Computed values

compound  space group  case  functional  remark  result  lab value
CaSnS2  P21/c  -  r²SCAN+rVV10  -  net spin moment 0.00 μB/atom  -
Al-doped 4H-SiC (10^20.1 cm⁻³) grown at 2050 °C with an anion share of 1  -  -  HSE06 with charged-cell correction  -  acceptor ionization energy 0.213 eV  -
RbAcTiO4  P212121  -  r2SCAN meta-GGA  -  D_calc 6.00 g/cm³; E_hull (compound itself excluded from the hull) -15 meV atom⁻¹; E_coh per atom 6.13 eV/atom  -
GaSb doped to 10^20.4 cm⁻³ with zinc and grown at 700 °C with the anion chemical potential a fraction 0.8 of the way from the anion-poor to the anion-rich limit  -  -  VASP (PBEsol with hybrid band edges)  in holes, at the solubility limit  log₁₀ of the upper limit on doping in cm⁻³ 20.43  -
Er2CuP2  P63/mmc  (0001) surface  PET-MAD (on structures that it relaxed, not DFT)  -  NH3 dissociation barrier starting from the gas-phase molecule, with energies and relaxed structures from a machine-learned interatomic potential 0.00 eV; ΔE‡(NH3* dissociation, MLIP//MLIP) 0.50 eV  -
Ti electrode on InP(110) with a spacer of MgS 2 planes thick  -  -  Ours   (PBE)  -  electron Schottky barrier 0.555 eV; base-10 logarithm of the density of mid-gap states 12.85 per eV and cm²; work of separation (WoS) 1.12 J m-2  -
Ta2NbBi  I4/mmm  -  r²SCAN+rVV10  -  D_calc 12.50 g/cm³; E_coh per atom 6.49 eV/atom; DOS at E_F 0.93 per eV per atom  -
BaSr2SiO5  I4/mcm  -  r2SCAN meta-GGA  -  net spin moment 0.00 μB/atom  -
ThTeS  P-62m  -  r²SCAN+rVV10  -  net spin moment 0.00 μB/atom  -
LiReN2  P63/mmc  (0001) surface  r2SCAN meta-GGA  -  surface energy γ 1.20 J m-2  -
LaSI  Pbca  (100) surface  r²SCAN+rVV10  -  surface energy γ 0.36 J m-2  -
Sc4C2PI  P-6m2  -  a learned potential, on slabs that it relaxed and DFT didn't  -  fractional contribution of the dominant facet family to the Wulff surface area, using MLFF-relaxed rather than DFT-relaxed slabs 66 %; elongation of the equilibrium crystal shape from slabs relaxed with a machine-learned potential rather than DFT 1; Wulff particle sphericity Ψ (surface slabs relaxed by a machine-learning force field, not DFT) 0.69  -
Cs2Ba2Mg3(CO3)6  R-3  -  HSE06+D3  -  calculated bandgap energy 5.52 eV  -
NaTlCdF6  Imm2  -  r2SCAN meta-GGA  -  net spin moment 0.00 μB/atom  -
alpha-LiIO3  -  -  HSE06 hybrid DFT  -  calculated bandgap energy 5.10 eV  band gap 4.0 eV (room-temperature experimental gap)
IrSeI  F-43m  (100) surface  HSE06, with the vacuum from r²SCAN+rVV10  -  ionization energy I from DFT-HSE06 6.00 eV; depth of the HSE06 conduction band edge below the vacuum level at the most stable surface 3.94 eV  -